First-principles data

Task: estimate the Hartree-Fock result for Ga₄InP₂As₃ (space group R3m, #160).
Answer: computed direct band gap 7.216 eV

Task: estimate the HSE06 hybrid DFT result for ordered Ga₀.₅Al₀.₅N (space group P-4m2, #115) (under an applied pressure of 5 GPa).
Answer: computed direct band gap 4.266 eV

Q: What does TASK give for rhombohedral Bi₂Te₃ (under an applied pressure of 1.5 GPa)?
A: The computed direct band gap is 0.943 eV.
Experimentally, Bi2Te3 (R-3m) at ambient pressure has a smallest direct gap of 0.18 eV.

Task: estimate the HSE06 hybrid DFT result for MgB2SiO6 (space group R-3).
Answer: computed direct band gap 8.120 eV

Q: What does HSE06 hybrid DFT give for PtSr₃O₄ (space group I4/mmm, #139) (at the lattice parameters of Ba₃PtO₄)?
A: The computed direct band gap is 3.499 eV.

Q: What does r2SCAN+SOC give for Zn₃MgS₂Te₂ (space group R3m, #160) (at the lattice parameters of CdZn₃S₂Te₂)?
A: The computed direct band gap is 0.667 eV.

Task: estimate the DFT (PBEsol) result for Rb₂SeCl₄IBr (space group I4mm, #107) ([100]–[001] shear strain: +1.5%).
Answer: computed direct band gap 1.957 eV

Task: estimate the ωB97X result for K₄IBrCl₂F₄ (space group Amm2, #38) ((001) plane strained biaxially by -4.5%, remaining dimensions unchanged).
Answer: computed direct band gap 8.297 eV

Task: estimate the HSE06 hybrid DFT result for 2H-SiC.
Answer: computed direct band gap 5.159 eV
Experimentally, SiC (cubic, F-43m) has a smallest direct gap of 6.0 eV (300 K).

Q: What does r2SCANh give for CaAl2Si2-type BaCd2As2 (space group P-3m1) (at 1 GPa)?
A: The computed direct band gap is 1.212 eV.
In experiments on BaCd2As2 (P-3m1) at ambient pressure, the band gap is 0.73 eV (powder, photoluminescence).

Q: What does mBEEF give for LiMgH3 (space group R3c)?
A: The computed direct band gap is 5.087 eV.

Q: What does HSEsol give for α-MgH₂ (space group P4₂/mnm, #136) (under an applied pressure of 1.5 GPa)?
A: The computed direct band gap is 5.729 eV.

Q: What does GW (G₀W₀@PBEsol) give for beta-PbO₂ (space group P4₂/mnm, #136) (-2.4% biaxial strain parallel to (100)) (remark: doubtful: the step to a band edge, which was taken from another method's bands, may not hold here)?
A: The computed direct band gap is 0.545 eV.

Q: What does r2SCAN meta-GGA give for CdTlN3O6 (space group R3)?
A: The computed direct band gap is 2.504 eV.

Q: What does HISS+SOC give for PoO2 (space group Fm-3m) (+1% biaxial strain in the (001) plane)?
A: The computed direct band gap is 4.226 eV, the strain energy per atom is 3.527 meV atom⁻¹ and the mean biaxial stress (tension positive) is 4.229 GPa.

Task: estimate the HSEsol result for Cd2GeTe4 (space group I-4) (on the lattice of Hg2GeTe4).
Answer: computed direct band gap 1.287 eV

Task: estimate the DFT (PBEsol) result for Cd2Zn3S2Se3 (space group R3m) (-1% biaxial strain in the (11-20) plane).
Answer: computed direct band gap 0.689 eV

Task: estimate the r2SCAN+D3(BJ)-ATM result for PtHf₂S₅Se (space group P3m1, #156).
Answer: computed direct band gap 1.633 eV

Q: What does HSE06 hybrid DFT give for CuRbSe (space group P-6m2, #187)?
A: The computed direct band gap is 1.300 eV.

Q: What does DFT-LDA give for Ag₃K₂RbSb₂ (space group R-3m, #166)?
A: The computed direct band gap is 0.862 eV.

Task: estimate the r2SCAN meta-GGA result for InScS₂ (space group R3m, #160) ((0001) plane strained biaxially by -3.6%, remaining dimensions unchanged).
Answer: computed direct band gap 1.513 eV

Task: estimate the B3PW91 result for GeBi₄Te₇ (space group P-3m1, #164).
Answer: computed direct band gap 1.354 eV
In experiments on GeBi4Te7 (P-3m1), the band gap is 0.21 eV (powder, temperature dependence of resistivity in the intrinsic region).

Q: What does HSE06 hybrid DFT give for chalcopyrite ZnSnN2 (space group I-42d) (at 7.5 GPa)?
A: The computed direct band gap is 1.372 eV.

Task: estimate the TASK result for CdBeSi₂As₄ (space group I-4, #82).
Answer: computed direct band gap 2.031 eV

Q: What does HSE06 hybrid DFT give for ZnCuAgGeTe₄ (space group I-4, #82) (-1.5% biaxial strain parallel to (001)) (remark: doubtful)?
A: The computed direct band gap is 0.442 eV.

Q: What does TASK give for Ba₂GeO₄ (space group I4/mmm, #139) (uniaxially strained by -1% along [001])?
A: The computed direct band gap is 4.529 eV.

Task: estimate the DFT (PBEsol) result for Zn₃Sr₂O₅ (space group Immm, #71).
Answer: computed direct band gap 1.194 eV

Task: estimate the M06-SX result for AlAgSe₂ (space group P-4m2, #115) (-1.2% biaxial strain parallel to (001)).
Answer: computed direct band gap 2.078 eV
When unstrained AlAgSe2 (chalcopyrite, I-42d) is measured, the band gap is 2.55 eV.

Q: What does HSE06 hybrid DFT give for CdPb₃Se₂Te₂ (space group R-3m, #166)?
A: The computed direct band gap is 1.182 eV.

Q: What does TASK give for Zn₇S₂Se₃Te₂ (space group R3m, #160)?
A: The computed direct band gap is 1.728 eV.

Q: What does r2SCAN+D4 give for Mg₃ZnS₃Se (space group R3m, #160) (+1% biaxial strain parallel to (11-20))?
A: The computed direct band gap is 2.715 eV.

Q: What does DFT (PBEsol) give for HgBr3 (space group C2)?
A: The computed direct band gap is 2.023 eV.